First-principles data

PbSiBi2 (space group P3m1)
functional: GGA-PBEsol
V/N: 33.1 Å³/atom

FeCo2Ni (space group Cmmm), -0.5% biaxial strain in the (001) plane
functional: EAM (force field)
V/N: 11.1 Å³/atom

Zn3Mn (space group P6_3/mmc)
functional: MACE-MPA-0 (machine-learned potential)
V/N: 14.2 Å³/atom
lab value: Zn3Mn (Pm-3m): volume = 14.38 Å³/atom (diffraction)

Li (space group Im-3m)
functional: PBEsol+D3(BJ)
V/N: 18.7 Å³/atom
lab value: volume = 21.63 Å³/atom (293 K, diffraction)

PbAl2BaO6 (space group R32), pressure: 12 GPa
functional: PET-OMAD-S (machine-learned potential)
V/N: 10.5 Å³/atom

In2PAs (space group Pm), +1% (001) biaxial strain
functional: GGA-PBE
V/N: 28.2 Å³/atom

AlInN2 (space group R-3m), +0.5% (0001) biaxial strain
functional: WC
V/N: 10.5 Å³/atom

C15 V2Zr (space group Fd-3m), +1% (110) biaxial strain
functional: SevenNet-l3i5 (machine-learned potential)
V/N: 16.6 Å³/atom
lab value: unstrained V2Zr (Fd-3m): volume = 17.15 Å³/atom (diffraction)

Al4InN5 (space group R-3m)
functional: r²SCAN
V/N: 9.1 Å³/atom

Ge3C (space group P6_3mc)
functional: GGA-PBE
V/N: 17.9 Å³/atom

Hf2CaBaO6 (space group I-42m), pressure: 4.5 GPa
functional: r²SCAN+D3(BJ)-ATM
V/N: 13.3 Å³/atom

SiGe (space group P-3m1)
functional: GGA-PBE
V/N: 21.9 Å³/atom